Calculated properties

Formula; Space group; experiment; Theory; Result
Sc5O5N; C2/m, No. 12; -; DFT (r2SCAN); elastic stiffness constant C46 -0.5 GPa
La2Mo2O7; Pnnm, No. 58; -; r2SCAN+U; "average volume of lanthanum atoms by Bader partitioning 18.2 Å^3; average volume of molybdenum atoms by Bader partitioning 10.2 Å^3; average volume of oxygen atoms by Bader partitioning 12.9 Å^3"
C22H20N6NiS4; P-1, No. 2; -; r2SCAN+rVV10 shifted to the HSE06 gap; "theoretical absorption edge offset above E_g 0.14 eV; photon energy at which the direct absorption coefficient reaches 10 μm⁻¹ 2.60 eV; α_dir(589 nm) 0.00 per μm; theoretical maximum power conversion efficiency of a 0.5 μm thick solar cell from direct absorption 15.2 %"
CoC8O4F4·4H2O; P-1, No. 2; -; r2SCAN+U+rVV10; electron effective mass 7.00 m_e
RbTmS2; R-3m, No. 166; -; r2SCAN+rVV10; "elastic stiffness constant C11 100 GPa; elastic stiffness constant C12 26.5 GPa; elastic stiffness constant C13 28.9 GPa; elastic stiffness constant C33 93.7 GPa; elastic stiffness constant C44 32.2 GPa; elastic stiffness constant C14 12.2 GPa"
MgSn4Se5; R-3m, No. 166; -; r2SCAN+rVV10; ΔH_f -0.61 eV/atom
KTlGa2I4; P2/m, No. 10; -; hybrid DFT (HSE06); theoretical band gap 2.38 eV
C15H18FeLiN; P-1, No. 2; -; r2SCAN+rVV10; "main component V_zz of the EFG tensor at N -10.4 ×10²¹ V/m²; asymmetry parameter of the electric field gradient at N 0.03; absolute value of eQV_zz/h at the nitrogen nucleus 5.15 MHz; highest-frequency N NQR line 3.90 MHz"
FrFe2Cl8; C2/m; -; hybrid DFT (HSE06); "magnitude of the largest Fe magnetic moment within atomic spheres 3.84 μB; magnitude of the largest Cl magnetic moment within atomic spheres 0.15 μB"
Pb2NpO5; Immm, No. 71; -; DFT (r2SCAN); "electron effective mass m_e* along the a direction 1.6 m_e; effective electron mass in the b direction 15 m_e; effective mass of electrons along the crystallographic c axis 27 m_e"
Cr2O3; R-3, No. 148; Cr2O3 (R-3c): density = 5.21 g/cm³ (specific gravity); r2SCAN+U; "energy above the convex hull 71 meV/atom; calculated density 4.91 g/cm3"
BaYIO6; P312, No. 149; -; DFT (r2SCAN); electron effective mass 0.64 m_e
CoZn; P4/nmm, No. 129; -; DFT (r2SCAN); cell volume per atom 12.2 A^3/atom
PdZn11In; C2/m, No. 12; -; DFT (r2SCAN); "width of the energy range where the principal components of Re ε differ in sign 0.00 eV; mean interband ε″ (800–2500 nm) 73"
Nd(NH2SO3)3·2H2O; P-1; -; r2SCAN+rVV10 shifted to the HSE06 gap; "RI at 589 nm (vibration direction 31° from a) 1.60; principal refractive index at 589 nm (50° from b) 1.62; index of refraction at 589 nm for light polarized 17° from the c-axis 1.63"
Sn3AsSe2; C2/c; -; r2SCAN+rVV10; "unscreened Drude plasma frequency ħω_p 4.51 eV; unscreened plasma energy (minimum over polarisation directions) 4.37 eV; lowest bulk plasmon energy 15.80 eV; fraction of incident sunlight absorbed by an opaque specimen 39 %; light transmittance τ_v of a 10 nm layer 8 %; width of the energy range where the principal components of Re ε differ in sign 0.00 eV"
Ti4CuSnC2; P-6m2, No. 187; -; DFT (r2SCAN); mean interband ε″ (800–2500 nm) 33
MgMnF4; P21/c, No. 14; -; r2SCAN+U; "main component V_zz of the EFG tensor at Mg 0.51 ×10²¹ V/m²; asymmetry parameter of the electric field gradient at Mg 0.96; absolute value of eQV_zz/h at the magnesium nucleus 2.46 MHz; highest-frequency Mg NQR line 0.657 MHz; main component V_zz of the EFG tensor at Mn 3.74 ×10²¹ V/m²; asymmetry parameter of the electric field gradient at Mn 0.16"
Pd2AuZn; Fm-3m, No. 225; -; DFT (r2SCAN); "Pd 4d projected DOS at the Fermi level (states/eV per Pd atom) 0.18; Au 5d projected DOS at the Fermi level (states/eV per Au atom) 0.073; Zn 3d projected DOS at the Fermi level (states/eV per Zn atom) 0.005"
NiGaCrO4; Imma, No. 74; -; r2SCAN+U; "average Bader charge of Ni 1.32 e; average Bader charge of Ga 1.93 e; average Bader charge of Cr 1.88 e; average Bader charge of O -1.28 e"
Sr2Pd2Pt2P3; I-4m2; -; DFT (r2SCAN); "ε′(633 nm) 2.5; imaginary part of the relative permittivity at 633 nm 17"
Y4SiSbTe2; P2/m, No. 10; -; r2SCAN+rVV10; "interband part of Im ε(ω) at a photon energy of 3 eV 7.6; interband part of Im ε(ω) at a photon energy of 5 eV 10"
C24H26N4O14Zn; P-1, No. 2; -; r2SCAN+rVV10 shifted to the HSE06 gap; "photon energy at which the direct absorption coefficient reaches 1 μm⁻¹ 3.00 eV; theoretical absorption edge offset above E_g 0.01 eV; photon energy at which the direct absorption coefficient reaches 10 μm⁻¹ 3.85 eV; α_dir(589 nm) 0.00 per μm; theoretical maximum power conversion efficiency of a 0.5 μm thick solar cell from direct absorption 2.9 %"
CsHgBr3; Pm-3m; CsHgBr3 (trigonal noncentrosymmetric, P32): band gap = 3.0 eV (powder, UV-vis diffuse reflectance); r2SCAN+rVV10; theoretical band gap 0.00 eV
Zr2Ta3Fe; P63/mmc, No. 194; -; DFT (r2SCAN); "N(E_F) with SOC 0.73 per eV per atom; atomization energy per atom with SOC 6.42 eV/atom"
Ca12Cu6In; Im-3, No. 204; -; DFT (r2SCAN); "absolute value of eQV_zz/h at the copper nucleus 17.0 MHz; highest-frequency Cu NQR line 8.51 MHz; main component V_zz of the EFG tensor at In 0.00 ×10²¹ V/m²"
KNa3MoO5; C2/m, No. 12; -; r2SCAN shifted to the HSE06 gap; "photon energy at which the direct absorption coefficient reaches 1 μm⁻¹ 4.52 eV; theoretical absorption edge offset above E_g 0.01 eV; photon energy at which the direct absorption coefficient reaches 10 μm⁻¹ 4.79 eV; α_dir(589 nm) 0.00 per μm; theoretical maximum power conversion efficiency of a 0.5 μm thick solar cell from direct absorption 0.0 %"
La3AuAl3Ge2; P-62m, No. 189; -; DFT (r2SCAN); "ω_p 2.73 eV; root-mean-square Fermi velocity 3.70 ×10⁵ m/s; electrical resistivity times electron MFP 26.4 ×10⁻¹⁶ Ω m²; minimum plasma frequency 2.06 eV; maximum plasma frequency 3.01 eV; ρλ product along the best axis 23.0 ×10⁻¹⁶ Ω m²"
K2SrPuF8; I-4m2, No. 119; -; r2SCAN+U; "K 3p orbital occupancy per atom 6.0; centre of gravity of the occupied K 3p states with respect to the top of the valence band -10.05 eV; Pu 6d orbital occupancy per atom 1.1; centre of gravity of the occupied Pu 6d states with respect to the top of the valence band -3.36 eV; Pu 5f orbital occupancy per atom 4.6; centre of gravity of the occupied Pu 5f states with respect to the top of the valence band -1.06 eV"
La2MgNi4Ga3; P-4m2; -; DFT (r2SCAN); "unscreened Drude plasma frequency ħω_p 4.08 eV; unscreened plasma energy (minimum over polarisation directions) 3.18 eV; lowest bulk plasmon energy 13.22 eV; localized surface plasmon resonance quality factor −ε_1/ε_2 at 633 nm 0.56; fraction of incident sunlight absorbed by an opaque specimen 36 %; light transmittance τ_v of a 10 nm layer 29 %"
Sc5RuGa2; Pbam, No. 55; -; DFT (r2SCAN); "Sc 3d projected DOS at the Fermi level (states/eV per Sc atom) 0.64; Ru 4d projected DOS at the Fermi level (states/eV per Ru atom) 0.24; Ga 4s projected DOS at the Fermi level (states/eV per Ga atom) 0.014; Ga 4p projected DOS at the Fermi level (states/eV per Ga atom) 0.48"
Ba3SrAg4; Pmm2; -; DFT (r2SCAN); resistivity × MFP, worst axis 36.2 ×10⁻¹⁶ Ω m²